Simulation summary

HISS gives UCo₅Si₃ (space group P4/mmm, No. 123) a theoretical band-gap energy of 0.00 eV.
rSCAN gives A15 Mo3Si (space group Pm-3n) (-4.5% uniaxial strain along [001], other dimensions held) a theoretical band-gap energy of 0.00 eV. As measured, unstrained Mo3Si (Pm-3n) has a band gap of 0 eV (a metal, no gap).
r2SCAN gives Cs₂PbHgCl₆ (space group P4/mmm, No. 123) (ordering with P4/mmm symmetry, 67% of pairs unlike) a theoretical band-gap energy of 1.04 eV.
r2SCAN predicts that Co₃CuNi₄ (space group P4/mmm, No. 123) (cell parameters taken from Co₃CuAl₄) has a theoretical band-gap energy of 0.00 eV.
OFR2 predicts that Hf₂WRu₃Si₃ (space group Amm2, No. 38) has a theoretical band-gap energy of 0.00 eV.
PBEsol predicts that Ni2CuAl3 (space group P3m1) has a theoretical band-gap energy of 0.00 eV.
r2SCAN predicts that Rb₃NiO₂ (space group P4₂/mnm, No. 136) (NM calculation) has a theoretical band-gap energy of 0.00 eV.
PBEsol gives FeTi₂Ga₂ (space group P4/mbm, No. 127) ((001) biaxial strain, ε = +3%) a theoretical band-gap energy of 0.00 eV.
HSE06 predicts that TaRhAl₅ (space group P4/mmm, No. 123) has a theoretical band-gap energy of 0.00 eV.
HSE06 gives ordered In₂.₅Ga₀.₅NAs₂ (space group Cm, No. 8) a theoretical band-gap energy of 0.00 eV.
PBEsol gives Li₂MnSiSe₄ (space group I4̄, No. 82) a theoretical band-gap energy of 1.45 eV.
r2SCAN+D3(BJ) gives monoclinic L-histidine (C₆H₉N₃O₂) a theoretical band-gap energy of 4.67 eV.
PBEsol+DMFT gives Co₄Pd₄PtRu₄ (space group I4/m, No. 87) a theoretical band-gap energy of 0.00 eV.
PBEsol predicts that Yb3Ag2HgGe3 (space group Imm2) has a theoretical band-gap energy of 0.00 eV.
r2SCAN+SOC predicts that Cd₃Sn₂Se₂Te₃ (space group C2/m, No. 12) (biaxially strained by +1.5% in the (001) plane, cell otherwise fixed) has a theoretical band-gap energy of 0.00 eV.
SCAN predicts that Ca2AsI (space group P3m1) has a theoretical band-gap energy of 2.29 eV.